* elemental ruthenium, +2% uniaxial strain along [1-100], other dimensions held: GFN1-xTB (tight binding) lowest ω_opt(Γ) (< 0 if imaginary) 149.2 1/cm
* strontium palladium hydride SrPdH2 (#166), on the lattice of BaPdH2: DFT-PBEsol lowest ω_opt(Γ) (< 0 if imaginary) 69.89 1/cm
* BiSbTe5 (Cm), -3% uniaxial strain along [010]: DFT (LDA) atomic volume 34 Å³ per atom
* intermetallic ScZnIn2 (#123): mBEEF (remark: doubtful: it includes the strain energy of another functional's geometry) formation energy -0.4 eV per atom
* sodium cadmium aluminum sulfide NaCd2AlS4 (#121): vdW-DF3-opt2 elastic stiffness coefficient c13 44.41 GPa, elastic stiffness coefficient c33 46.62 GPa, elastic stiffness coefficient c44 23.77 GPa, VRH Poisson's ratio 0.365, polycrystalline longitudinal sound velocity 4.420 km s⁻¹, transverse sound velocity vt of the polycrystalline aggregate 2.037 km s⁻¹
* 2H-gallium(III) antimonide: r2SCAN+SOC calculated electronic band gap 0.2 eV; vs experimental value: GaSb (P63mc): band gap = 0.84 eV (nanostructure, monochromated valence EELS onset)
* gallium aluminum arsenide GaAl2As3 (#36): hybrid DFT (HSE06) calculated electronic band gap 2.1 eV
* titanium monoaluminide (#63): BEEF-vdW atomic volume 16 Å³ per atom